Simulation summary

We ran r²SCAN on Sr4Bi6O19 (I23) and found that its cell volume per atom is 16 Å³/atom.

We ran r²SCAN on WBiBaKO6 (R3) and found that its formation enthalpy is -2.3 eV atom⁻¹.

We ran r²SCAN on sodium lutetium tungstate (NaLuW2O8) (I-4) and found that its formation enthalpy is -2.7 eV atom⁻¹.

When Sc5Zr2WN8 (C2/m) is calculated with r²SCAN, the mass per unit volume is 6.48 g cm⁻³, the cohesive energy is 6.76 eV atom⁻¹ and the D(EF) is 0.253 per eV per atom.

When D03 W3Ta is calculated with r²SCAN, the cell volume per atom is 16 Å³/atom.

We ran r²SCAN+U on Mo8PdCo7Sr16O48 (P-1) and found that its energy above the convex hull of competing phases is 20 meV/atom.

When NaSiSe2 (P2/m) is calculated with the study of doping limits (r²SCAN+rVV10, against HSE06's band edges), the EF − EV at the p-type doping limit is 0.08 eV, the n-type Fermi-level pinning position below the conduction band edge is 0.20 eV and the lower of the n-type and p-type doping limits is 0.08 eV.

When the (001) surface of CsAl3Sb2Te2 (C2/c) is calculated with r²SCAN+rVV10, the semilocal IP is 3.99 eV and the electron affinity χ from a semilocal functional is 2.38 eV.

When Cu5Pt27(111) (Cmmm) is calculated with r²SCAN, the surface formation energy is 2.0 J/m².

When Ta2LiN3 (P63/mcm) is calculated with r²SCAN, the mass per unit volume is 11.29 g cm⁻³, the energy above the convex hull of competing phases is -2 meV/atom, the cohesive energy is 6.66 eV atom⁻¹ and the D(EF) is 0.17 per eV per atom.

We ran r²SCAN on the (112) surface of Ba2Lu2Se5 (Cmc21) and found that its surface formation energy is 0.6 J/m².

In experiments on LiInS2 (Pna21), the band gap is 3.59 eV (298 K). We ran PBE0 on orthorhombic lithium thioindate and found that its calculated bandgap energy is 4.0 eV.

We ran r²SCAN on Sn11Co7NiSb2Te11 (P-1) and found that its magnetic moment per atom is 0.0 μB/atom.

When NiLaO3 (P21/c) is calculated with r²SCAN, the formation enthalpy is -2.4 eV atom⁻¹.

We ran r²SCAN on Y2Na2B2TeO10(011) (P21/c) and found that its surface formation energy is 0.9 J/m².

We ran r²SCAN+D4 on MoBi3O6Cl3 (C2/m) and found that its mass per unit volume is 6.84 g cm⁻³.

We ran r²SCAN+rVV10 on Ti2In2O (P-3m1) and found that its cell volume per atom is 16 Å³/atom.

We ran GGA-PBEsol on KMn8O16 (P4/n) and found that its shear modulus is 58 GPa and its Young's modulus is 153 GPa.

Measurements on Ti2O3 (R-3c) find a formation enthalpy of -1520 kJ/mol (298 K). We ran r²SCAN+U on Ti2O3 (Fddd) and found that its formation enthalpy is -3.1 eV atom⁻¹.

We ran r²SCANh on YCd2AsSe2 (P-3m1) and found that its magnetic moment per atom is 0.0 μB/atom.

When In2TlF7 (Immm) is calculated with HSE, the calculated minimum vertical gap between the valence and conduction bands is 5.07 eV and the calculated Eg^SOC is 5.03 eV.

When Mo2TaC3 (P63/mmc) is calculated with GGA-PBEsol, the mass per unit volume is 10.88 g cm⁻³, the energy above the convex hull of competing phases is 40 meV/atom and the D(EF) is 0.30 per eV per atom.

When the C_i defect in Ni3Mg2Ge (R-3m) is calculated with r²SCAN, the binding energy of a single interstitial C atom is -2.36 eV, the ΔV_rel(C_i) is 10.1 Å^3 and the C-induced change in net cell magnetic moment (one atom added) is 0.00 μ_B.

Measurements on Rb2Se (Fm-3m) find a volume of 42.97 Å³/atom (diffraction). We ran r²SCAN on rubidium selenide (Rb2Se) (Pnma) and found that its cell volume per atom is 39 Å³/atom.